formula & space group & case & theory & remark & volume [Å³/atom] & experiment \\
\hline
BaAu$_2$Si & P6$_3$/mmc & - & hybrid DFT (HSE06) & - & 24.9 & - \\
Cd$_3$Zn$_3$S$_2$Se$_4$ & P3m1 & - & DFT (r2SCAN) & - & 24.5 & - \\
MnCo$_2$Pb & Fm-3m & uniaxial strain ε = +0.75% along [001] & DFT (r2SCAN) & - & 14.1 & - \\
tetragonal BaMoO$_4$ & - & -3% (001) biaxial strain & hybrid DFT (HSE06) & - & 16.3 & unstrained BaMoO4 (I41/a): volume = 16.67 Å³/atom (298 K, diffraction) \\
MgCd$_2$Zn$_4$Te$_7$ & R3m & +0.75% (0001) biaxial strain & MACE-MPA-0 (machine-learned potential) & - & 32.8 & - \\
Mg$_3$Sn$_2$S$_2$Te$_3$ & R3m & - & DFT (LDA) & - & 24.5 & - \\
SnGe4SiN8 & I-4 & - & SCAN & - & 11.7 & - \\
ZnPbO$_3$ & R32 & - & DFT-PBEsol & - & 12.3 & - \\
Mg$_2$AuGaSe$_4$ & I-42m & - & PET-MAD-S 1.6 (machine-learned potential) & - & 25.3 & - \\
ScPb2TaO6 & I4/m & - & DFT (r2SCAN) & - & 13.3 & - \\
IrWO4 & I41md & -1.6% uniaxial strain along [100] & DFT (r2SCAN) & - & 11.1 & - \\
LuZn4 & I4/mmm & - & HSE03 & - & 17.5 & - \\
HfVMo2N4 & P3m1 & +0.5% biaxial strain in the (0001) plane & DFT-PBEsol & - & 10.0 & - \\
CdS & R3m & uniaxial strain ε = +3% along [1-100] & PET-OMat-S+D3(BJ) (machine-learned potential) & - & 25.4 & unstrained CdS (F-43m): volume = 24.81 Å³/atom (diffraction) \\
Ta3Nb2Pt & Cmmm & - & DFT (r2SCAN) & - & 17.4 & - \\
pyrolusite (MnO$_2$) & - & +1.5% (001) biaxial strain & DFT (r2SCAN) & - & 9.4 & unstrained MnO2 (P42/mnm): volume = 9.24 Å³/atom (diffraction) \\
Pu2Co & P-62m & - & PET-OMat-S (machine-learned potential) & doubtful: it relaxed to a cell whose proportions differ from the given one's by over 8% & 20.4 & - \\
YScInN3 & Imm2 & - & DFT-PBEsol & - & 12.7 & - \\
Co$_4$Pt$_3$Mn$_2$ & C2/m & - & DFT-PBEsol & - & 12.6 & - \\
W$_3$RuN$_4$ & Fmm2 & - & DFT (r2SCAN) & - & 10.4 & - \\
Ta$_2$Re$_2$STe$_7$ & P3m1 & - & rVV10 & - & 26.4 & - \\
C$_{14}$H$_{16}$Ag$_2$N$_6$O$_8$ & P-1 & - & HSE06+D3(BJ) & - & 10.1 & volume = 10.18 Å³/atom (153 K, diffraction) \\
Ba$_6$CdAu & I4/mmm & - & PET-MAD-S 1.6 (machine-learned potential) & - & 48.3 & - \\
La$_2$Lu$_2$SiGeO & Cmmm & - & DFT-PBEsol & - & 22.4 & - \\